Calculated properties

strontium palladium oxide (Sr$_{2}$PdO$_{3}$) (space group Immm), +1.5% biaxial strain parallel to (100) by PBEsol => mean atomic volume 15.1 Å3/atom; vs experiment: unstrained Sr2PdO3 (Immm): volume 15.05 Å³/atom (diffraction)
monoclinic NbTe2 (space group C2/m) by r2SCAN+D3(BJ) => mean atomic volume 26.3 Å3/atom; vs experiment: volume 26.20 Å³/atom (diffraction)